{"compound": "InGaSb2", "space_group": "P3m1, #156", "system": "under uniaxial strain of -3.6% in the [11-20] direction", "method": "DFT-LDA", "calculated band gap E_g [eV]": 0.00, "experiment": "unstrained Ga0.5In0.5Sb (alloy, F-43m): band gap = 0.34 eV"}
{"compound": "Ge2SiN4", "space_group": "Cc", "method": "optB88-vdW", "calculated band gap E_g [eV]": 2.75}
{"compound": "Hg4S2SeTe", "space_group": "Pmmm, #47", "method": "GGA-PBE", "calculated band gap E_g [eV]": 0.00}
{"compound": "monoclinic indium(II) selenide", "method": "rev-vdW-DF2", "calculated band gap E_g [eV]": 0.60, "experiment": "InSe (phase not stated): band gap = 1.2 eV (direct, bulk)"}
{"compound": "MgZnAsCl", "system": "two-dimensional crystal, strained +1% along both in-plane axes", "method": "HSE", "calculated band gap E_g [eV]": 1.56}
{"compound": "Ca5As3H", "space_group": "P6_3/mcm, #193", "system": "+2% biaxial (0001) strain at constant perpendicular cell length", "method": "GGA-PBE", "calculated band gap E_g [eV]": 0.46}
{"compound": "calcite-type nitrate of soda", "system": "+1.5% biaxial (0001) strain at constant perpendicular cell length", "method": "GLLB-SC", "calculated band gap E_g [eV]": 5.66}
{"compound": "MgZn3O4", "space_group": "P-43m", "method": "GGA-PBEsol", "calculated band gap E_g [eV]": 1.28, "experiment": "MgZn3O4 (alloy, P63mc): band gap = 3.83 eV (film, optical absorption)"}
{"compound": "GeCO4", "space_group": "P21", "system": "on the lattice of SiCO4", "method": "HSE06@PBE", "calculated band gap E_g [eV]": 5.75}
{"compound": "AlSc2Ga3N6", "space_group": "P3m1, #156", "system": "under uniaxial strain of +2% in the [0001] direction", "method": "vdW-DF2", "calculated band gap E_g [eV]": 1.30}
{"compound": "Sr2ZrTiO6", "space_group": "I4/m, #87", "system": "+1% strain along the [001] axis, no transverse cell relaxation", "method": "HSE03", "calculated band gap E_g [eV]": 3.89}
{"compound": "Al3GaSb4", "space_group": "P-43m, #215", "system": "P = 3 GPa", "method": "LDA (VWN)", "calculated band gap E_g [eV]": 0.40}
{"compound": "Zn2Hg2S3Se", "space_group": "Pmm2, #25", "system": "under uniaxial strain of +0.8% in the [100] direction", "method": "HSE06@PBE", "calculated band gap E_g [eV]": 1.17}
{"compound": "Hf3VCN3", "space_group": "Amm2, #38", "system": "ISPIN = 1", "method": "r²SCAN", "calculated band gap E_g [eV]": 0.00}
{"compound": "3R-YCuO2", "system": "P = 1.5 GPa", "method": "mBJ", "calculated band gap E_g [eV]": 2.74, "experiment": "YCuO2 (phase not stated) at ambient pressure: optical gap = 3.5 eV"}
{"compound": "MgZnCu", "space_group": "Imma, #74", "system": "+3.6% strain along the [100] axis, no transverse cell relaxation", "method": "DFT-LDA", "calculated band gap E_g [eV]": 0.00}
{"compound": "W2Si", "space_group": "I4/mcm, #140", "method": "revPBE", "calculated band gap E_g [eV]": 0.00}
{"compound": "SrCdH4", "space_group": "Cmc2_1, #36", "system": "P = 2 GPa", "method": "HSE", "calculated band gap E_g [eV]": 2.24}
{"compound": "InGa3N4", "space_group": "P3m1, #156", "system": "+1% biaxial (0001) strain at constant perpendicular cell length", "method": "GW (G₀W₀@PBE)", "calculated band gap E_g [eV]": 1.16, "experiment": "In0.25Ga0.75N (alloy, wurtzite, P63mc): band gap = 2.71 eV (film, spectroscopic ellipsometry)"}
{"compound": "SnSi5C6", "space_group": "C2", "method": "HSE06@PBE", "calculated band gap E_g [eV]": 2.29}
{"compound": "Ga5PAs4", "space_group": "R3m, #160", "system": "(0001) plane strained biaxially by +1%", "method": "HSE03", "calculated band gap E_g [eV]": 1.24, "experiment": "GaP0.2As0.8 (alloy, F-43m): band gap = 1.67 eV (polycrystal, 1e+17 carriers per cm³, 300 K, direct, electroreflectance)"}
{"compound": "V3Ni", "space_group": "Pm-3n", "method": "RPBE", "calculated band gap E_g [eV]": 0.00, "experiment": "band gap = 0 eV (A15, a metal, no gap)"}
{"compound": "α-tin(II) oxide", "space_group": "P4/nmm, #129", "system": "+2.4% biaxial (001) strain at constant perpendicular cell length", "method": "rev-vdW-DF2", "calculated band gap E_g [eV]": 0.62, "experiment": "unstrained SnO (P4/nmm): band gap = 0.7 eV (indirect, optical absorption)"}
{"compound": "SiPH6F", "system": "sheet", "method": "HSE06@PBE", "calculated band gap E_g [eV]": 6.40}